At the TASK level, a substitutional germanium impurity at the oxygen site (Ge$_{\mathrm{O}}$) (2-fold site) in palmierite-type Ba$_3$Nb$_2$O$_8$ in R$\bar{3}$m (on 1 of 32 sublattice sites) shows a calculated widest gap near the Fermi level of 2.048 eV and a calculated gap between filled and empty levels of 2.048 eV.
At the M06-2X level, a neutral Te interstitial in MgCd5S4Te2 in Cm (36-atom cell) shows a calculated widest gap near the Fermi level of 3.961 eV and a calculated gap between filled and empty levels of 3.961 eV.
At the HSE06 level, a substitutional vanadium impurity at the silver site in orthorhombic AgCNS (on 1 of 8 sublattice sites) (remark: doubtful) shows a calculated widest gap near the Fermi level of 1.495 eV. Experimentally, AgCNS (C2/c) has a band gap of 3.4 eV (powder, nanostructure, diffuse reflectance).
According to TM, a neutral Cd vacancy in Cd2HgO3 in Cm (30-atom cell) has a calculated widest gap near the Fermi level of 0.313 eV and a calculated gap between filled and empty levels of 0.000 eV.
According to HSE06, a neutral copper monovacancy (V$_{\mathrm{Cu}}$) in BaCuBiTe$_3$ in P$\bar{1}$ (36-atom supercell) has a calculated widest gap near the Fermi level of 1.174 eV and a calculated gap between filled and empty levels of 0.000 eV.
According to HSE06, a substitutional nitrogen impurity at the sulfur site (N$_{\mathrm{S}}$) (5-fold site) in Mn$_2$SnS$_4$ in Cmmm (on 1 of 16 sublattice sites) has a calculated widest gap near the Fermi level of 1.074 eV and a calculated gap between filled and empty levels of 0.000 eV.
At the HSE06 level, a substitutional antimony impurity at the germanium site (Sb$_{\mathrm{Ge}}$) in potassium trichlorogermanate in P2$_1$/m (on 1 of 6 sublattice sites) shows a calculated widest gap near the Fermi level of 1.680 eV, a calculated gap between filled and empty levels of 1.511 eV, a net spin moment of the cell of 1 μB and a largest spin moment on one atom of 0.265 μB.
According to PBEsol, a substitutional gallium impurity at the boron site (Ga$_{\mathrm{B}}$) in CuBSSe in I2$_1$2$_1$2$_1$ (on 1 of 10 sublattice sites) has a calculated widest gap near the Fermi level of 1.511 eV and a calculated gap between filled and empty levels of 1.511 eV.
At the HSE06 level, HfMnO$_4$ in P2/c (remark: not the ground state) shows a calculated widest gap near the Fermi level of 2.756 eV, a calculated gap between filled and empty levels of 2.756 eV and a largest spin moment on one atom of 2.696 μB.
According to DD-RSH-CAM, magnesium metasilicate post-perovskite has a calculated widest gap near the Fermi level of 9.235 eV and a calculated gap between filled and empty levels of 9.235 eV. Experiment gives MgSiO3 (enstatite, Pbca) a band gap of 8.8 eV (300 K, normal-incidence specular reflectance).
At the PBE0-1/3 level, Ga5AlP6 in Pmm2 shows a calculated widest gap near the Fermi level of 3.422 eV and a calculated gap between filled and empty levels of 3.422 eV.
At the LDA level, MgB$_2$S$_4$ in I4/m shows a calculated widest gap near the Fermi level of 2.096 eV and a calculated gap between filled and empty levels of 2.096 eV.
According to r2SCAN+rVV10, a substitutional gallium impurity at the lead site (Ga$_{\mathrm{Pb}}$) in Rb$_2$PbO$_3$ in Pnma (on 1 of 4 sublattice sites) has a calculated widest gap near the Fermi level of 1.558 eV and a calculated gap between filled and empty levels of 0.000 eV.
According to HSE06, a substitutional antimony impurity at the tellurium site (Sb$_{\mathrm{Te}}$) (site 3 of 3) in Pb$_5$CdSe$_3$Te$_3$ in P3m1 (on 1 of 12 sublattice sites) (remark: doubtful: the k-mesh, or the interpolation on it, may be too coarse) has a calculated widest gap near the Fermi level of 0.801 eV.
At the r2SCAN level, a substitutional niobium impurity at the vanadium site (Nb$_{\mathrm{V}}$) in HfVF$_6$ in Fm$\bar{3}$m (on 1 of 4 sublattice sites) shows a calculated widest gap near the Fermi level of 1.518 eV and a calculated gap between filled and empty levels of 1.518 eV.
According to HSE06, Bi substituting for Sn in a sheet of HfZrSnS6 (1 in 4) has a calculated widest gap near the Fermi level of 1.506 eV and a calculated gap between filled and empty levels of 0.000 eV.
According to HSE06, Al substituting for Ti in TiSiO4 in F-43m (1 in 4) has a calculated widest gap near the Fermi level of 5.339 eV, a calculated gap between filled and empty levels of 0.000 eV, a net spin moment of the cell of 0.985 μB and a largest spin moment on one atom of 0.130 μB.
At the AM05 level, a substitutional indium impurity at the aluminum site (In$_{\mathrm{Al}}$) in YAlGeO$_5$ in Pbam (on 1 of 4 sublattice sites) shows a calculated widest gap near the Fermi level of 3.516 eV and a calculated gap between filled and empty levels of 3.516 eV.
At the HSE06 level, cupric hexafluorosilicate in P$\bar{1}$ (remark: doubtful) shows a calculated widest gap near the Fermi level of 4.806 eV.
According to evGW0@r2SCAN, Cd substituting for Sn in ilmenite-type ZnSnO3 in R-3 (25% Cd) has a calculated widest gap near the Fermi level of 1.428 eV and a calculated gap between filled and empty levels of 1.042 eV. Experiment gives undoped ZnSnO3 (R-3) a band gap of 3.7 eV (powder, optical absorption).
According to HSE06, the neutral silver self-interstitial (Ag$_{\mathrm{i}}$) in LiAgCl$_2$ in P$\bar{4}$m2 (32-atom supercell) has a calculated widest gap near the Fermi level of 2.471 eV, a calculated gap between filled and empty levels of 0.676 eV, a net spin moment of the cell of 1 μB and a largest spin moment on one atom of 0.132 μB.
According to HSE06, a substitutional phosphorus impurity at the sulfur site (P$_{\mathrm{S}}$) (site 1 of 2) in a sheet of Mo$_2$S$_2$SeTe (on 1 of 12 sublattice sites) has a calculated widest gap near the Fermi level of 1.489 eV and a calculated gap between filled and empty levels of 0.000 eV.
According to DSH, a substitutional ruthenium impurity at the lead site (Ru$_{\mathrm{Pb}}$) in rock salt lead monoselenide in Fm$\bar{3}$m (on 1 of 16 sublattice sites) (remark: doubtful) has a calculated widest gap near the Fermi level of 0.394 eV. Experimentally, undoped PbSe (halite, Fm-3m) has a band gap of 0.27 eV.
According to r2SCAN, a substitutional cadmium impurity at the aluminum site (Cd$_{\mathrm{Al}}$) in SrAl$_2$Se$_4$ in Cccm (on 1 of 16 sublattice sites) has a calculated widest gap near the Fermi level of 3.522 eV and a calculated gap between filled and empty levels of 0.000 eV.
At the PBEsol level, a substitutional zirconium impurity at the tellurium site (Zr$_{\mathrm{Te}}$) in tellurium(VI) oxide in R$\bar{3}$c (on 1 of 8 sublattice sites) shows a calculated widest gap near the Fermi level of 1.424 eV and a calculated gap between filled and empty levels of 0.000 eV. Measurements on undoped TeO3 (VF3-type rhombohedral (phase I, beta-TeO3), R-3c) find a band gap of 3.25 eV (powder).
At the HSE06 level, a substitutional tellurium impurity at the sulfur site (Te$_{\mathrm{S}}$) (7-fold site) in Na$_2$PtS$_2$ in Cmc2$_1$ (on 1 of 12 sublattice sites) shows a calculated widest gap near the Fermi level of 2.136 eV and a calculated gap between filled and empty levels of 2.136 eV.
According to HSE06, a substitutional lead impurity at the aluminum site (Pb$_{\mathrm{Al}}$) in 2H delafossite copper(I) aluminate (with 12.5% lead) (remark: doubtful) has a calculated widest gap near the Fermi level of 0.626 eV, a net spin moment of the cell of 0.500 μB and a largest spin moment on one atom of 0.141 μB.
According to r2SCAN, a substitutional selenium impurity at the antimony site (Se$_{\mathrm{Sb}}$) in Sc$_2$Ni$_2$BiSb in R3m (with 14.3% selenium) has a calculated widest gap near the Fermi level of 0.289 eV and a calculated gap between filled and empty levels of 0.000 eV.
At the DSH level, a substitutional beryllium impurity at the gallium site (Be$_{\mathrm{Ga}}$) in hexagonal InGaO$_3$ (on 1 of 6 sublattice sites) (remark: doubtful) shows a calculated widest gap near the Fermi level of 1.756 eV, a calculated gap between filled and empty levels of 1.756 eV and a net spin moment of the cell of 1 μB. As measured, undoped InGaO3 (β-Ga2O3 type, C2/m) has a band gap of 3.3 eV (approximate).
According to rev-vdW-DF2, a substitutional phosphorus impurity at the sulfur site (P$_{\mathrm{S}}$) (site 1 of 4) in ZrTeS$_4$ in Pmn2$_1$ (on 1 of 16 sublattice sites) has a calculated widest gap near the Fermi level of 0.862 eV and a calculated gap between filled and empty levels of 0.000 eV.
At the MS2 level, SnSi$_2$N$_4$ in Pm shows a calculated widest gap near the Fermi level of 2.421 eV and a calculated gap between filled and empty levels of 2.421 eV.
At the HSE06 level, a substitutional germanium impurity at the silver site (Ge$_{\mathrm{Ag}}$) (site 1 of 2) in silver orthothiophosphate in Pmn2$_1$ (on 1 of 12 sublattice sites) shows a calculated widest gap near the Fermi level of 1.522 eV and a calculated gap between filled and empty levels of 0.000 eV. When undoped Ag3PS4 (Pmn21) is measured, the band gap is 2.43 eV (powder, diffuse reflectance).